Crystal, Space group, Case, Method, Remark, Result, expt.
Hf2N2S, P63/mmc, -, HSE06, doubtful: it includes the strain energy of another functional's geometry, enthalpy of formation -1.9 eV/atom, -
tetragonal GaTaY, P4/nmm, with the lattice vectors of ScTaGa, r2SCAN, -, ρ(300 K) 29 uOhm cm, -
BeZnS2, Pmc21, -, optB88-vdW, -, directional harmonic mean hole mass ⟨1/m_h*⟩⁻¹ 0.593 m₀, -
orthorhombic HfLiNO, Pmmn, with the lattice vectors of LiTiNO, PBEsol+U, -, calculated minimum direct band gap 0.981 eV, -
rhombohedral FeInB2O6, R-3, +2% [11-20] uniaxial strain, TASK, not the ground state, maximum local spin moment 4.309 Bohr magnetons, -
hexagonal Cu2La2I, P-6m2, -, HISS, -, calculated E_g 0.0 eV, -
TeO2, Fdd2, -, HISS, -, calculated minimum direct band gap 5.783 eV, "TeO2 (alpha-TeO2 (paratellurite), P41212): smallest direct gap 3.79 eV (powder, diffuse reflectance spectroscopy)"
MgHgZn2Te2Se2, C2, -, DD-r2SCANH, -, calculated E_g 2.1 eV, -
orthorhombic Hg2Cd2SSeTe2, Cmm2, -, sX-LDA, -, calculated minimum direct band gap 0.312 eV, -
BaAu2, P6/mmm, -, HSE06, -, enthalpy of formation -0.7 eV/atom, -
InAl3Sb2P2, P3m1, -, LDA (VWN), doubtful: the gap is so narrow that the bands may be crossed or inverted, calculated E_g 0.1 eV, -
rhombohedral Ga3InP3As, R3m, -, GFN1-xTB (tight binding), -, volume 23 Å^3/atom, -
monoclinic PdPtTe4, P21/c, -, r2SCAN+rVV10, -, density 9.281 g/cc; mean nearest-neighbor separation 2.721 Å; unit-cell edge length a 6.640 Å; cell parameter along the b axis 6.623 Å; lattice parameter c 6.608 Å; lattice parameter β (conventional cell) 90.81 °, -
HfZrNi4B4, Cmmm, +3.6% shear strain between [001] and [010], PBEsol, -, lowest zone-center optical phonon frequency (negative if imaginary) 145.2 cm^-1, -
tetragonal Bi2OS2, P4/nmm, -, rVV10, -, enthalpy of formation -0.8 eV/atom, -
tetragonal ZnPtMg2, P4/mmm, -, HSE06, -, bulk modulus K 90 GPa, -
TaV2Ru3Co3Pt3, P-1, -, PET-OMat-S (machine-learned potential), -, bulk modulus K 235 GPa, -
orthorhombic CSi7, Amm2, -, PBEsol, -, density of states within about 0.2 eV of the Fermi energy 0.110 states/eV per atom; Hill shear modulus 62.13 GPa; E_Hill 155.0 GPa; polycrystalline Poisson's ratio ν (Hill average) 0.247; estimated Vickers hardness (empirical correlation) 9.381 GPa; longitudinal sound speed in the polycrystalline material 8.598 km s⁻¹, -
triclinic Sn2Ge7CSi2, P1, -, SevenNet-0 (machine-learned potential), -, Debye characteristic temperature from elastic data 213.1 K, -
orthorhombic calcium dioxide (CaO2), Cmcm, -, DD-r2SCANH, -, calculated minimum direct band gap 7.204 eV, -
tetragonal Ta4ON, I-4m2, -, r2SCAN, -, volume 13 Å^3/atom, -
trigonal Al2InN3, P3m1, (10-10) plane strained biaxially by +2.25%, PET-OMat-S (machine-learned potential), -, E_strained − E_unstrained 12.41 meV atom⁻¹; mean in-plane normal stress in the tension-positive convention 7.042 GPa, -
tetragonal SnZn2GeN4, I-4, -1% [001] uniaxial strain, PBEsol, -, "E_strained − E_unstrained 0.485 meV atom⁻¹; σ (uniaxial, tension positive) -1.242 GPa", -
hexagonal Mo2WSe2Te4, P-6m2, -, optB88-vdW, doubtful: it includes the strain energy of another functional's geometry, enthalpy of formation -0.3 eV/atom, -